We ran r2SCAN meta-GGA on CdP2 (Pna21) (at 1 GPa) and found that its computed smallest direct gap is 1.972 eV. In experiments on CdP2 (P43212) at ambient pressure, the band gap is 2.02 eV (single crystal, 293 K).
We ran r2SCAN meta-GGA on AgCaPdSn2 (F222) (I-4m2 site ordering) and found that its density of states within about 0.4 eV of the Fermi level is 0.434 states/eV per atom.
We ran MACE-MPA-0 (machine-learned potential) on Th3P4-type La3Te4 and found that its volume is 32.6 Å³ per atom. Measurements on La3Te4 (I-43d) find a volume of 31.79 Å³/atom (diffraction).
When AlGaN2 (P3m1) is calculated with HSE06 hybrid DFT, the volume is 10.9 Å³ per atom.
When AsCuN2 (I-42d) (with the lattice vectors of CuPN2) is calculated with vdW-DF2, the elastic constant C33 is 288.6 GPa, the elastic constant C44 is 48.95 GPa, the Poisson's ratio (Hill average) is 0.423, the longitudinal speed of sound in a polycrystal is 7.002 km/s, the transverse speed of sound in a polycrystal is 2.556 km/s and the elastic Debye temperature is 396.8 K.
When Bi2FeO6Sc (R-3) is calculated with DFT (PBEsol), the volume is 13.0 Å³ per atom.
When Cl6MoNi (R-3) is calculated with PBEsol+DMFT, the largest lasting moment of a d shell in the paramagnet is 1.854 μB and the largest instantaneous moment of a d shell is 2.316 μB.
We ran WC on N3Nb2V (R32) ([1-100] axis strained uniaxially by +1.6%) and found that its density of states within about 0.2 eV of the Fermi level is 0.148 states/eV per atom.
We ran optB88-vdW on Sr2Al2Te5 (P-3m1) (remark: doubtful: it includes the strain energy of another functional's geometry) and found that its formation energy is -1.05 eV per atom.
When Ta (R-3m) is calculated with r2SCAN-L, the volume is 18.7 Å³ per atom. Measurements on Ta (P-421m) find a volume of 18.41 Å³/atom (diffraction).
When Ni3Se4V (P-42m) ((001) in-plane biaxial strain of +1%) is calculated with HSE06 hybrid DFT, the volume is 19.2 Å³ per atom.
We ran MACE-MPA-0 (machine-learned potential) on LaMnPb2Ti (I-4m2) (remark: not the ground state) and found that its shear modulus (Hill average) is 15.33 GPa, its Young's modulus (Hill average) is 42.36 GPa, its elastic constant C11 is 66.71 GPa, its elastic constant C12 is 53.61 GPa, its elastic constant C13 is 53.71 GPa and its elastic constant C33 is 84.74 GPa.
We ran rVV10 on C11H7N (P21) and found that its computed smallest direct gap is 2.561 eV.
When epsilon-NbN (P63/mmc) is calculated with DFT (PBEsol), the density of states within about 0.2 eV of the Fermi level is 0.568 states/eV per atom.
When Fe7Ni2 (P-3m1) ((0001) in-plane biaxial strain of +1.2%) is calculated with HSE06 hybrid DFT, the density of states within about 0.2 eV of the Fermi level is 0.296 states/eV per atom, the spin polarisation near the Fermi level is -19.80 % and the largest spin moment on one atom is 3.236 μB.
We ran r2SCAN meta-GGA on Fe (Fm-3m) (+3.6% shear deformation between [001] and [110]) and found that its net magnetic moment is 2.54 μB per atom. When unstrained Fe (α, bcc, Im-3m) is measured, the saturation moment per atom is 2.216 μB.